Crystal & Space group & Case & experiment & Theory & Remark & Result \\
\hline
CsMn$_{2}$P$_{2}$ (cesium manganese phosphide) & I4/mmm, no. 139 & barium at the cesium position, 1 in 5 & - & GGA-PBE & doubtful: it includes the strain energy of another functional's geometry & substitution energy -0.81 eV \\
HfMoN$_{2}$ (hafnium molybdenum nitride) & P$\bar{6}$m2, no. 187 & (11$\bar{2}$0)-oriented surface, 8.8 Å film & - & r2SCAN meta-GGA & - & surface formation energy 2.34 J/m² \\
CaI2 & Pnnm & (001) surface, 6.8 Å film & - & PBEsol+D3(BJ) & - & CBM depth below vacuum 2.29 eV \\
Al-Mo compound AlMo & Cmmm, no. 65 & (0 1 0)-oriented surface, 8.7 Å film & - & GGA-PBE & - & E$_{vac}$ − E$_{F}$ 4.26 eV \\
In & I4/mmm & (001) surface, 11.2 Å film & - & WC & doubtful & density of states N(E) averaged over approximately E$_{F}$ ± 0.2 eV 0.509 states/eV per atom \\
PtCdSb$_{3}$ (platinum cadmium antimonide) & I4mm, no. 107 & 2D sheet, 1 layer & - & GGA-PBE & - & density of states N(E) averaged over approximately E$_{F}$ ± 0.2 eV 0.469 states/eV per atom \\
Cd2ZnSTe2 & Imm2 & - & - & PBE0@PBE & - & theoretical VBM–CBM gap 2.14 eV \\
Ru3Pt & Imm2 & (100) surface, 5.4 Å film & - & r2SCAN meta-GGA & - & E$_{vac}$ − E$_{F}$ 4.75 eV \\
WMo$_{3}$S$_{5}$Se$_{3}$ & Cm, no. 8 & neutral selenium vacancy (site 2 of 3), 24-atom cell & - & PBE+D3(BJ) & - & average outward breathing displacement of the defect's nearest neighbours -0.043 angstrom; max. displacement of host atoms 0.055 angstrom \\
Ir-Cu-Al compound IrCu$_{2}$Al$_{3}$ & Cmmm, no. 65 & (1 0 0)-oriented surface, 4.2 Å film & - & GGA-PBE & - & density of states N(E) averaged over approximately E$_{F}$ ± 0.2 eV 0.372 states/eV per atom \\
Cd$_{3}$S$_{2}$Se & P3m1, no. 156 & (11$\bar{2}$0)-oriented surface, 4.3 Å film & - & HSE06@PBE & - & ionization potential 6.55 eV \\
MgSc$_{2}$S$_{4}$ (magnesium scandium sulfide) & Fd$\bar{3}$m, no. 227 & neutral sulfur vacancy, 28-atom cell & undoped MgSc2S4 (Fd-3m): band gap = 3.0 eV (powder, 300 K, optical) & PBE0 & - & theoretical widest band gap in the vicinity of the Fermi level 1.550 eV; theoretical highest occupied to lowest unoccupied eigenvalue gap 1.516 eV \\
Mn-Ir-Au compound Mn$_{2}$IrAu & P4/mmm, no. 123 & - & - & GGA-PBEsol & not the ground state; doubtful & enthalpy of formation 0.07 eV per atom \\
ordered Sc$_{0.5}$Al$_{0.5}$N & P4/mmm, no. 123 & - & - & revPBE & doubtful: it includes the strain energy of another functional's geometry & formation energy referenced to the Fm$\bar{3}$m phases of ScN and AlN 183.0 meV per atom \\
TiTaC$_{2}$ (titanium tantalum carbide) & R$\bar{3}$m, no. 166 & niobium at the tantalum position, 1 in 7 & - & GGA-PBEsol & - & lattice parameter along the a axis 3.095 angstrom; length of lattice vector c 15.10 angstrom; mean dopant–neighbour distance over the 6 closest atoms 2.207 angstrom; ΔV$_{atom}$/V$_{atom}$ 0.016 % \\
InGaAlAs$_{3}$ (indium gallium aluminum arsenide) & - & film, in (11$\bar{2}$0) orientation,, about 8 Å thick (on the ordered crystal's own axes) & - & GGA-PBE & - & ionization potential 4.97 eV \\